{"compound": "HfIn₂MnO₆", "space_group": "R3", "system": "V_In× center (site 2 of 2), pure-element reservoirs, 40-atom supercell", "method": "BLYP", "remark": "doubtful: it includes the strain energy of another functional's geometry", "formation enthalpy [eV]": 0.87}
{"compound": "ZnCaAsCl", "space_group": "R3̄m", "method": "DFT (LDA)", "electron effective mass m* [m_0]": 0.14}
{"compound": "ordered In₀.₁₂₅Ga₀.₁₂₅Al₀.₇₅P₀.₅As₀.₅", "space_group": "Imm2", "method": "DSH", "theoretical energy band gap [eV]": 1.91}
{"compound": "ZnPt₅Rh₄", "space_group": "P4/mmm", "system": "(110) slab, film thickness 5.8 Å", "method": "r2SCAN+SOC", "theoretical energy band gap [eV]": 0.00}
{"compound": "VAgLi₂S₃Se", "space_group": "Cm", "method": "DFT (r2SCAN)", "median energy of optical transitions [eV]": 4.803, "mixing energy relative to Ag₃VS₃Se and Li₃VS₃Se in the R3m structure [meV atom⁻¹]": -12.01}
{"compound": "Mg3Sc4Rh", "space_group": "P4/mmm", "system": "neutral Sc vacancy (12-fold site), 32-atom cell, from the pure elements", "method": "r2SCAN+D3(BJ)-ATM", "formation enthalpy [eV]": 1.73}
{"compound": "InZn₃Pd₄La₂", "space_group": "P4̄m2", "system": "V_Pd× center (site 2 of 3), cell size N_atoms = 30", "method": "DFT (r2SCAN)", "average outward relaxation of the first-neighbor shell around the defect [Å]": -0.280, "largest displacement magnitude among host-lattice atoms [Å]": 0.300}
{"compound": "Pt₄Ni₅", "space_group": "I4/mmm", "method": "PET-OMat-S (machine-learned potential)", "bulk modulus B [GPa]": 213}
{"compound": "InNi₂Te", "space_group": "Pbcm", "system": "(010) slab, film thickness 10.2 Å", "method": "DFT (PBEsol)", "workfunction [eV]": 4.35}
{"compound": "Au₄Ca₃", "space_group": "R3̄", "system": "Ga_Au center (site 1 of 3), sublattice concentration 1/16", "method": "PET-OMAD-S (machine-learned potential)", "energy of substitution [eV]": 0.81}
{"compound": "Na₄Ba₄Se₃SF₄", "space_group": "I4mm", "method": "DFT (PBEsol)", "remark": "doubtful", "reciprocal of the direction-averaged inverse hole effective mass [m_0]": 0.932}
{"compound": "Ga₅In₂P₆As", "space_group": "P1", "system": "Pb_In center (next to 2 As and 2 P), sublattice concentration 1/4", "method": "DFT (r2SCAN)", "energy of substitution [eV]": 1.79}
{"compound": "SnPb₃S₄", "space_group": "R3̄m", "system": "(101̄0) slab, film thickness 6.0 Å", "method": "TM", "electron affinity (EA) [eV]": 4.21}
{"compound": "Cu₅Ni₆Ta", "space_group": "P2/m", "system": "(001) slab, film thickness 12.2 Å", "method": "r2SCAN+rVV10", "density of states within about 0.2 eV of the Fermi energy [states/eV per atom]": 0.581}
{"compound": "orthorhombic Al₆Mn", "system": "Cd_Mn center, sublattice concentration 1/6", "method": "rMS-RPBEl", "remark": "doubtful: it includes the strain energy of another functional's geometry", "energy of substitution [eV]": 2.82}
{"compound": "chalcopyrite SnZnAs₂", "measured": "band gap 0.59 eV (single crystal)", "method": "HISS", "theoretical largest gap near EF [eV]": 1.015, "theoretical HOMO-LUMO energy gap ΔEHL [eV]": 1.015}
{"compound": "Sr₄O₃F₂", "space_group": "C2/m", "system": "(010) slab, film thickness 5.4 Å", "method": "DFT (PBEsol)", "theoretical lowest direct bandgap [eV]": 1.637}
{"compound": "GaInCaF₆", "space_group": "P312", "system": "Mg_In center, dopant: Mg, 25%", "method": "DFT (r2SCAN)", "remark": "doubtful: the result may have an error that comes from the set-up or the analysis", "maximum site-projected spin moment [μB]": 0.170}
{"compound": "ordered K₂.₅Li₀.₅Sb", "space_group": "R3̄m", "system": "Zn_Li center, sublattice concentration 1/4", "method": "DFT (PBEsol)", "theoretical largest gap near EF [eV]": 0.581, "theoretical HOMO-LUMO energy gap ΔEHL [eV]": 0.000}
{"compound": "B-Nb₂O₅", "system": "Ca_Nb center, sublattice concentration 1/8", "method": "r2SCAN+D3(BJ)-ATM", "total spin moment per cell [μB]": 3, "maximum site-projected spin moment [μB]": 1.022}
{"compound": "Mn₂YB₂", "space_group": "I4/mmm", "system": "Al_B center, sublattice concentration 1/10", "method": "hybrid DFT (HSE06)", "remark": "doubtful: the cell isn't fully relaxed", "energy of substitution [eV]": 0.22}
{"compound": "In₃SbS₆", "space_group": "P2₁/m", "method": "DFT (PBEsol)", "bulk modulus B [GPa]": 30}
{"compound": "RhKCs₂F₆", "space_group": "Fm3̄m", "system": "Na_K center, sublattice concentration 1/4", "method": "DFT (PBEsol)", "energy of substitution [eV]": 0.32}
{"compound": "ordered In₀.₂₅Ga₀.₇₅Se", "system": "V_Ga× center (site 1 of 3) in a sheet, cell size N_atoms = 32", "method": "DFT (LDA)", "remark": "doubtful", "total spin moment per cell [μB]": 0.003, "maximum site-projected spin moment [μB]": 0.000}
{"compound": "L12 TiPt3", "space_group": "Pm-3m", "system": "Re substituting for Pt, 1 in 24", "method": "r2SCAN+SOC", "density of states within about 0.4 eV of the Fermi energy [states/eV per atom]": 0.453}
{"compound": "beta-InSe", "system": "C_Se center, sublattice concentration 1/16", "method": "MACE-MPA-0 (machine-learned potential)", "remark": "doubtful: it includes the strain energy of another functional's geometry", "energy of substitution [eV]": 4.55}
{"compound": "Ir2ZnAl", "space_group": "Fm-3m", "method": "DFT (r2SCAN)", "cell volume per atom [Å^3/atom]": 13.4}
{"compound": "ordered MoSe₀.₅Te₁.₅", "space_group": "P1", "system": "I_Se center (site 1 of 2), sublattice concentration 1/4", "method": "DFT (LDA)", "remark": "doubtful: it includes the strain energy of another functional's geometry", "energy of substitution [eV]": 1.07}
{"compound": "AgPd₄O₈", "space_group": "C2/m", "system": "(110) slab, film thickness 5.2 Å", "method": "HSE12s", "workfunction [eV]": 6.44}
{"compound": "V₂ZnO₄", "space_group": "I4₁/amd", "system": "Bi_V center, sublattice concentration 1/8", "method": "optPBE-vdW", "density of states within about 0.4 eV of the Fermi energy [states/eV per atom]": 0.530, "spin polarisation near the Fermi level [%]": -6.08, "total spin moment per cell [μB]": 1.085, "maximum site-projected spin moment [μB]": 1.751}
{"compound": "Sn₃Pt₂", "space_group": "R3̄c", "system": "(101̄1) slab, film thickness 11.1 Å", "method": "r2SCAN+SOC", "workfunction [eV]": 4.43}
{"compound": "Ga6Al2P4Sb3As", "space_group": "Cm", "method": "hybrid DFT (HSE06)", "cell volume per atom [Å^3/atom]": 23.7}